[LDA] GaAlP₂ (P3m1, No. 156): cell volume per atom = 19.9 A^3/atom
[PET-OMat-S (machine-learned potential)] NaLiC₂ (Imm2, No. 44): cell volume per atom = 15.6 A^3/atom
[vdW-DF-cx] lithium bismuthate (R-3, No. 148): cell volume per atom = 12.8 A^3/atom
[GGA-PBEsol] InGaSb₂ (Cm, No. 8): cell volume per atom = 24.8 A^3/atom
[PET-MAD-S 1.6 (machine-learned potential)] BaAg2TiSe4 (I222): cell volume per atom = 27.2 A^3/atom
[GGA-PBE] HfSnS₄ (Imma, No. 74): cell volume per atom = 24.1 A^3/atom
[r²SCAN] wurtzite zinc selenide (P6₃mc, No. 186): cell volume per atom = 22.8 A^3/atom; vs lab value: volume 22.39 Å³/atom (diffraction)
[SevenNet-l3i5 (machine-learned potential)] antiperovskite Cu₃PdN: cell volume per atom = 11.7 A^3/atom
[PET-MAD-S 1.6+D3(BJ) (machine-learned potential)] PbCa₂F₆ (P-3m1, No. 164): cell volume per atom = 14.7 A^3/atom
[LDA] ZnHgI₄ (P-4m2, No. 115): cell volume per atom = 33.4 A^3/atom
[LDA] CaBe₂As₂ (P-3m1, No. 164): cell volume per atom = 16.8 A^3/atom
[PET-OMAD-S (machine-learned potential)] In2GaAlSb3As (Cm): cell volume per atom = 30.0 A^3/atom